- TaMoSe4 (space group P-6m2), Nb dopant on a Ta site (Nb_Ta), site fraction 1/4: rev-vdW-DF2 lattice constant a 3.378 Å, lattice constant c 12.92 Å, mean distance from the doped site to its 6 nearest neighbours 2.597 Å, change in volume per atom -0.025 %
- InGaAlAs3 (space group P3m1): PBE lattice constant a 4.165 Å, lattice constant c 10.22 Å, density 4.719 g/cm³, mean distance to the nearest neighbour 2.511 Å, shortest distance between two atoms 2.481 Å
- MnP-type PdSi (space group Pnma): PBEsol lattice constant a 5.544 Å, lattice constant b 3.451 Å, lattice constant c 6.075 Å; vs measured: a = 5.599, b = 3.381, c = 6.133 Å (diffraction, on the paper's own axes)
- MnHfO3 (space group R3c): LDA lattice constant a 5.253 Å, lattice constant c 14.23 Å
- LiBC (space group P63/mmc), Ag dopant on a Li site (Ag_Li), site fraction 1/18: PBE lattice constant a 2.756 Å, lattice constant c 7.202 Å, mean distance from the doped site to its 12 nearest neighbours 2.483 Å, change in volume per atom 2.158 %
- La4Zr3O12 (space group R-3): PBEsol lattice constant a 5.805 Å, lattice constant c 26.41 Å, density 6.602 g/cm³, mean distance to the nearest neighbour 2.138 Å, mean distance from Zr to its 6 nearest neighbours 2.098 Å
- marcasite-type RuP2 (space group Pnnm), Mn dopant on a Ru site (Mn_Ru), site fraction 1/8: PBE lattice constant a 5.136 Å, lattice constant b 5.917 Å, lattice constant c 2.873 Å, mean distance from the doped site to its 6 nearest neighbours 2.328 Å, change in volume per atom -1.070 %
- 1T-TaS2 (space group P-3m1), Bi dopant on a Ta site (Bi_Ta), Bi doping level: 11.1%: r2SCAN+D3(BJ) lattice constant a 3.463 Å, lattice constant c 5.843 Å, mean distance from the doped site to its 6 nearest neighbours 2.660 Å, change in volume per atom 4.545 %
- D024 HfPd3 (space group P63/mmc), Ta substituting for Hf (site 1 of 2), 25% Ta: PBE lattice constant a 5.631 Å, lattice constant c 9.314 Å, mean distance from the doped site to its 12 nearest neighbours 2.811 Å, change in volume per atom -0.736 %
- NaLiH4N2 (space group Fdd2): PBEsol lattice constant a 7.353 Å, lattice constant b 8.436 Å, lattice constant c 9.331 Å, density 1.423 g/cm³, mean distance to the nearest neighbour 1.336 Å, shortest distance between two atoms 1.032 Å
- SnAsSe3, Ga dopant on a Sn site (Ga_Sn) in a sheet, site fraction 1/6: PBEsol lattice constant a 6.803 Å, height between the outermost atoms 3.594 Å, mean distance from the doped site to its 6 nearest neighbours 2.736 Å, change in area per atom -1.631 %
- TiVSi4 (space group P21/m), Cr dopant on a vanadium site (Cr_V), site fraction 1/4: r2SCAN lattice constant a 6.729 Å, lattice constant b 3.588 Å, lattice constant c 6.875 Å, mean distance from the doped site to its 10 nearest neighbours 2.571 Å, change in volume per atom -0.990 %
- BaPtSi3 (space group I4mm), Ca substituting for Ba, 1 in 5: r2SCAN lattice constant a 4.400 Å, lattice constant c 9.974 Å, mean distance from the doped site to its 17 nearest neighbours 3.308 Å, change in volume per atom -2.122 %
- Ga3AlN4 (space group Pm), C substituting for N (site 1 of 4), 25% C: PBE lattice constant a 5.320 Å, lattice constant b 3.153 Å, lattice constant c 5.667 Å, mean distance from the doped site to its 4 nearest neighbours 2.017 Å, change in volume per atom 3.534 %
- RbScO2 (space group R-3m): LDA lattice constant a 3.194 Å, lattice constant c 18.80 Å, density 4.871 g/cm³, mean distance to the nearest neighbour 2.290 Å, shortest distance between two atoms 2.129 Å; vs measured: a = 3.25, c = 19.2 Å (α, α-NaFeO2 type, powder)
- δ-WN (space group P-6m2), O substituting for N, 1 in 18: PBEsol lattice constant a 2.847 Å, lattice constant c 2.912 Å, mean distance from the doped site to its 6 nearest neighbours 2.307 Å, change in volume per atom 1.147 %
- Ga2AlN2P (space group P3m1), O dopant on a N site (O_N) (site 4 of 4), site fraction 1/12: PBE lattice constant a 3.422 Å, lattice constant c 16.89 Å, mean distance from the doped site to its 4 nearest neighbours 2.107 Å, change in volume per atom 1.292 %
- Ru3Ga4 (space group P-1), biaxially strained by -0.5% in the (100) plane: PBEsol lattice constant a 4.047 Å, lattice constant b 5.072 Å, lattice constant c 6.190 Å
- w-BN (space group P63mc), C substituting for N, 1 in 24: PBEsol lattice constant a 2.547 Å, lattice constant c 4.217 Å, mean distance from the doped site to its 4 nearest neighbours 1.577 Å, change in volume per atom 0.609 %
- LiI (space group Fm-3m): PBE lattice constant a 6.017 Å, density 4.081 g/cm³, mean distance to the nearest neighbour 3.009 Å, shortest distance between two atoms 3.009 Å; vs measured: a = 6 Å (rock salt, X-ray diffraction), density 4.08 g/cm³ (theoretical density)
- Al8As7Sb (space group C2), Ga dopant on an Al site (Ga_Al) (site 2 of 4), site fraction 1/16: r2SCAN lattice constant a 12.83 Å, lattice constant b 5.738 Å, lattice constant c 11.47 Å, mean distance from the doped site to its 4 nearest neighbours 2.501 Å, change in volume per atom -0.057 %
- NbWMo2S8 (space group P1), P dopant on a S site (P_S) (site 5 of 8), site fraction 1/24: r2SCAN+D3(BJ) lattice constant a 3.227 Å, lattice constant b 7.054 Å, lattice constant c 9.555 Å, mean distance from the doped site to its 3 nearest neighbours 2.408 Å, change in volume per atom -0.534 %
- GaB2AsSb2 (space group Cm): PBEsol lattice constant a 6.623 Å, lattice constant b 11.28 Å, lattice constant c 3.788 Å
- TaSn2S3Se3, 2D form: PBE lattice constant a 3.649 Å, lattice constant b 20.09 Å, height between the outermost atoms 3.349 Å